## 1T-niobium(IV) selenide, two-dimensional structure, 1 monolayer
DFT-PBE results
work function: 4.9 eV
experiment: NbSe2 (P63/mmc): work function = 5.9 eV

## orthorhombic W₂Re intermetallic [No. 69], (001) facet, d_slab = 13.2 Å
DFT-PBEsol results
work function: 5.1 eV